Formula & Space group & Method & Remark & Formation energy [eV/atom] & experimental value \\
\hline
In-Ga-Sn compound InGa$_2$Sn & P4/nmm & HSE06 hybrid DFT & doubtful: it includes the strain energy of another functional's geometry & 0.1 & - \\
chalcopyrite CuInS2 & I-42d & optPBE-vdW & - & -0.6 & formation enthalpy -221.7 kJ/mol \\
manganese cobalt oxide MnCoO$_4$ & C2/m & r²SCAN+D3(BJ) & - & -1.5 & - \\
Fe-Co-Pt-Ni compound FeCoPtNi & I$\bar{4}$m2 & DFT (PBEsol) & - & -0.1 & - \\